* titanium(IV) oxide (No. 141): HSE06 cell volume per atom 24.0 Å^3/atom; vs lab value: TiO2 (P42/mnm): volume = 10.41 Å³/atom (diffraction)
* YZn2AlGa (No. 129), superlattice with a 1 + 1 repeat: SCAN N(E) within ~0.4 eV of EF 0.257 states/eV per atom